DFT-HSE06 run on C4H24Cl2N8NiO8Se4 (P-1) finished: net spin moment = 0.04 Bohr magnetons per atom
DFT-HSE06 run on GaMo4Te4Se4 (F-43m), +0.75% biaxial strain parallel to (001) finished: net spin moment = 0.08 Bohr magnetons per atom
DFT-r2SCAN run on MnC18N5H16O4 (P-1), ε_[001] = +4.5%, uniaxial finished: net spin moment = 0.09 Bohr magnetons per atom
PBEsol+U run on MnO (R-3m), -3.6% biaxial strain parallel to (0001) finished: net spin moment = 0.00 Bohr magnetons per atom
DFT-PBEsol run on NiWO4 (P2/c), +1% biaxial strain in the (010) plane finished: net spin moment = 0.33 Bohr magnetons per atom
DFT (LDA) run on CdVBr4 (C2/m), collinear up-up-down state finished: net spin moment = 0.17 Bohr magnetons per atom
DFT-HSE06 run on Co2Nb (P6_3/mmc) finished: net spin moment = 1.60 Bohr magnetons per atom
DFT-HSE06 run on Cs3MnCl5 (I4/mcm) finished: net spin moment = 0.56 Bohr magnetons per atom
DFT (LDA) run on Ni2Pd2CoMn (P2/m) finished: net spin moment = 1.05 Bohr magnetons per atom
DFT-r2SCAN run on Ir3Pd3PtFe (Pmm2), same cell size and shape as FePtPd3Ni3 finished: net spin moment = 0.46 Bohr magnetons per atom
DFT-HSE06 run on Eu2PBr (R-3m), ε_[11-20] = +2%, uniaxial finished: net spin moment = 3.50 Bohr magnetons per atom
PBEsol+U+SOC run on IrLaSbO6 (P312) finished: net spin moment = 0.02 Bohr magnetons per atom
DFT-PBEsol run on Co4Pd5In (P4/mmm) finished: net spin moment = 0.89 Bohr magnetons per atom
rVV10 run on O (P4_2/mnm), under 3 GPa finished: net spin moment = 1.00 Bohr magnetons per atom
optB86b-vdW run on TiV2SnS8 (P2/m) finished: net spin moment = 0.15 Bohr magnetons per atom
DFT-PBEsol run on CeNiAl2 (Cmcm) finished: net spin moment = 0.12 Bohr magnetons per atom
DFT-HSE06 run on NiCr2SrF8 (Cmmm) finished: net spin moment = 0.83 Bohr magnetons per atom
vdW-DF2 run on NiPtCoMn (Pmmm) finished: net spin moment = 1.22 Bohr magnetons per atom
DFT-r2SCAN run on TaCo2Al (Fm-3m), +2% biaxial strain in the (110) plane finished: net spin moment = 0.50 Bohr magnetons per atom; vs lab value: unstrained TaCo2Al (Fm-3m): saturation moment per atom 0.375 μB
DFT-PBEsol run on Ni2PtSi (I-4m2), same cell size and shape as PtNi2Ga finished: net spin moment = 0.00 Bohr magnetons per atom
ωB97X run on GdKTe2 (R-3m) finished: net spin moment = 1.75 Bohr magnetons per atom
r²SCAN+SOC run on VO (F-43m) (remark: not the ground state) finished: net spin moment = 1.19 Bohr magnetons per atom
DFT-HSE06 run on Ni2Co3Mn3 (Immm), +2% biaxial strain parallel to (100) finished: net spin moment = 2.11 Bohr magnetons per atom
DFT-r2SCAN run on MgCd2Cu2O5 (Cm) (remark: not the ground state) finished: net spin moment = 0.20 Bohr magnetons per atom
rSCAN run on RuCs4O4 (C2/m) finished: net spin moment = 0.22 Bohr magnetons per atom
DFT-PBEsol run on Zr2TaMn3 (P4/mmm), -0.8% uniaxial strain along [001] (remark: doubtful) finished: net spin moment = 0.00 Bohr magnetons per atom
v2-sregTM run on AgNi2VS4 (P-42m), +1% biaxial strain in the (001) plane finished: net spin moment = 0.24 Bohr magnetons per atom
DFT-PBEsol run on Ni3CoCaO8 (R-3m) finished: net spin moment = 0.07 Bohr magnetons per atom
PBEsol+SOC run on Rh2UGe2 (I4/mmm), ε_[100] = +0.8%, uniaxial finished: net spin moment = 0.00 Bohr magnetons per atom
DFT (LDA) run on SnCoFeCuGe (Pmma), ferromagnetic alignment finished: net spin moment = 0.09 Bohr magnetons per atom
r²SCAN+rVV10 run on Zr4VS6Se4 (P3m1) finished: net spin moment = 0.07 Bohr magnetons per atom
DFT-r2SCAN run on Pu3Al (P4mm), +3.6% biaxial strain in the (001) plane finished: net spin moment = 0.00 Bohr magnetons per atom